DFT results

aluminum phosphate (AlPO4) [P21, No. 4] | r²SCAN | high-frequency relative permittivity: 2.09 | min. optical phonon freq. (Γ point): 45 cm⁻¹ | top of the phonon spectrum at Γ with the LO–TO correction applied: 1282 cm⁻¹; vs measured: AlPO4 (P3221): electronic permittivity = 2.35 (along c, optical value quoted from Weber's handbook)
aluminum tetraoxycarbide (Al4CO4) [Cmc21, No. 36] | r²SCAN | high-frequency relative permittivity: 3.14 | min. optical phonon freq. (Γ point): 159 cm⁻¹ | top of the phonon spectrum at Γ with the LO–TO correction applied: 954 cm⁻¹